{"compound": "Ta4AlC3 MAX phase", "method": "RPBE", "a [Å]": 3.152, "cell parameter along the c axis [Å]": 24.369, "experimental value": "a = 3.112, c = 24.111 Å (293 K, diffraction)"}
{"compound": "EuPd2Si2", "space_group": "I4/mmm", "method": "LAK", "a [Å]": 4.299, "cell parameter along the c axis [Å]": 9.975, "experimental value": "a = 4.24, c = 9.863 Å (300 K, powder X-ray diffraction)"}
{"compound": "LiSn2As2", "space_group": "R-3m", "method": "GGA-PBEsol", "a [Å]": 3.986, "cell parameter along the c axis [Å]": 24.855}
{"compound": "Hg3AsS4Cl", "space_group": "P63mc", "method": "HSE06 hybrid DFT", "a [Å]": 7.490, "cell parameter along the c axis [Å]": 9.810, "experimental value": "a = 7.451, c = 9.003 Å (hexagonal)"}
{"compound": "Zn2MoO4(SeO3)", "space_group": "P21", "method": "DFT-LDA", "a [Å]": 5.077, "b lattice parameter [Å]": 8.112, "cell parameter along the c axis [Å]": 7.061, "unit-cell angle β [degrees]": 98.81}
{"compound": "chalcopyrite zinc tin diphosphide", "space_group": "I-42d", "method": "r2SCAN meta-GGA", "a [Å]": 5.651, "cell parameter along the c axis [Å]": 11.324, "experimental value": "a = 5.65, c = 11.3 Å (chalcopyrite, 298 K)"}
{"compound": "tetragonal scheelite bismuth orthovanadate", "method": "vdW-DF2", "a [Å]": 5.253, "cell parameter along the c axis [Å]": 12.005, "experimental value": "a = 5.147, c = 11.722 Å (tetragonal scheelite type)"}
{"compound": "crednerite CuMnO2", "method": "GGA-PBEsol", "a [Å]": 5.515, "b lattice parameter [Å]": 2.840, "cell parameter along the c axis [Å]": 5.859, "unit-cell angle β [degrees]": 103.76, "experimental value": "a = 5.592, b = 2.883, c = 5.892 Å (on the paper's own axes)"}
{"compound": "cubic perovskite cesium trichlorostannate", "method": "MS2", "a [Å]": 5.601, "experimental value": "a = 5.504 Å (diffraction)"}
{"compound": "Tl4Ta2S11", "space_group": "P-1", "method": "r²SCAN0", "a [Å]": 8.059, "b lattice parameter [Å]": 9.054, "cell parameter along the c axis [Å]": 13.290, "lattice angle α [degrees]": 72.08, "unit-cell angle β [degrees]": 88.88, "angle between the a and b axes [degrees]": 84.83}
{"compound": "SbSBr (antimony sulfide bromide)", "space_group": "Pnma", "method": "r²SCAN+D4", "a [Å]": 8.392, "b lattice parameter [Å]": 3.953, "cell parameter along the c axis [Å]": 9.833, "experimental value": "a = 8.2, b = 3.95, c = 9.7 Å (diffraction, on the paper's own axes)"}
{"compound": "Tm2CdS4 thiospinel", "method": "r²SCAN+D4", "a [Å]": 11.079, "experimental value": "a = 11.085 Å (experimental value from ICSD)"}